3R-MoS2 in R3m, -1% uniaxial strain along [0001] by PBE+D3(BJ) -> V/N 17.0 Å³ per atom [measured: unstrained MoS2 (R3m): volume = 17.68 Å³/atom (diffraction)]
TiAl in Cmmm, No. 65 by rev-vdW-DF2 -> V/N 16.1 Å³ per atom
Ba₂SrTi₃O₉ in Amm2, No. 38, -2.25% [100] uniaxial strain by r2SCAN -> V/N 12.6 Å³ per atom
CeRu₂Si₂ in I4/mmm, No. 139 by PBE -> V/N 17.4 Å³ per atom [measured: volume = 17.15 Å³/atom (diffraction)]
Ge₃C in Cm, No. 8 by PET-OMAD-S (machine-learned potential) -> V/N 16.8 Å³ per atom
MoP₂ in C2/m, No. 12, -1% [010] uniaxial strain by LDA -> V/N 14.1 Å³ per atom
ordered Hf₀.₅Ti₀.₅O₂ in C2/m, No. 12, -1.5% [010] uniaxial strain by PET-OMAD-S (machine-learned potential) -> V/N 12.6 Å³ per atom
DyY in P6̄m2, No. 187, +2.4% [0001] uniaxial strain by LDA -> V/N 29.2 Å³ per atom
Co₂PGe in P6̄m2, No. 187 by LDA -> V/N 12.0 Å³ per atom
Al4AsSb3 in R3m by PBE -> V/N 28.6 Å³ per atom
Mg2SSe in R3m by MACE-MPA-0 (machine-learned potential) -> V/N 25.2 Å³ per atom
Pt₃In₃BC in Amm2, No. 38 by PBE -> V/N 21.5 Å³ per atom
NbWS₄ in P3̄m1, No. 164 by rev-vdW-DF2 -> V/N 18.6 Å³ per atom
AgCuIn₂ in Pmm2, No. 25, pressure: 8 GPa by PBEsol -> V/N 17.2 Å³ per atom
Li₅Co₉As₇ in P6̄, No. 174 by PBE -> V/N 13.3 Å³ per atom
MgCu₂SiO₄ in P3̄m1, No. 164, pressure: 4 GPa by rigid-ion Morse (force field) -> V/N 10.7 Å³ per atom
Ag₂HgI₄ in I4̄, No. 82 by PET-OMat-S (machine-learned potential) -> V/N 40.1 Å³ per atom [measured: volume = 36.01 Å³/atom (diffraction)]
B3 ZnO by PBEsol+D3 -> V/N 11.7 Å³ per atom [measured: ZnO (P63mc): volume = 11.90 Å³/atom (293 K, diffraction)]
SrNbAsO6 in P312 by SCAN -> V/N 13.6 Å³ per atom
cubic CsPbBr3 in Pm-3m, -0.75% biaxial strain in the (001) plane by PBE -> V/N 42.8 Å³ per atom [measured: unstrained CsPbBr3 (Pm-3m): volume = 40.45 Å³/atom (diffraction)]
InGaTe₃ in R32, No. 155 by PBE -> V/N 31.0 Å³ per atom
Co₂ZrSi₂ in I4/mmm, No. 139, -3% (001) biaxial strain by PBEsol -> V/N 12.6 Å³ per atom
Ga₃Sb₂As in Imm2, No. 44 by PET-OMat-S (machine-learned potential) -> V/N 27.8 Å³ per atom
ordered NaCl₀.₈Br₀.₂ in R3̄m, No. 166, +2.4% (112̄0) biaxial strain by PET-OMat-S (machine-learned potential) -> V/N 24.8 Å³ per atom
monoclinic GaAlO₃ by MACE-MPA-0+D3(BJ) (machine-learned potential) -> V/N 10.0 Å³ per atom
ordered PtGe₀.₅Si₀.₅ in Pmc2₁, No. 26 by PET-OMAD-S (machine-learned potential) -> V/N 15.5 Å³ per atom
BaAgBi in P6₃/mmc, No. 194, pressure: 1 GPa by r2SCAN -> V/N 32.6 Å³ per atom [measured: BaAgBi (P63/mmc) at ambient pressure: volume = 32.17 Å³/atom (293 K, diffraction)]
Cd2HgS2Se in P3m1, at 1.5 GPa by PBE -> V/N 26.9 Å³ per atom
rhombohedral Bi2Se3 in R-3m by PBE+D3(BJ) -> V/N 28.2 Å³ per atom [measured: volume = 28.38 Å³/atom (diffraction)]
Cu2O in Pn-3m by LDA -> V/N 12.2 Å³ per atom [measured: volume = 12.97 Å³/atom (diffraction)]
HfNbGe₄ in F222, No. 22, +3% (001) biaxial strain by PBE -> V/N 18.0 Å³ per atom
Ga₂Al₂GeO₈ in C2/m, No. 12 by PBEsol -> V/N 10.3 Å³ per atom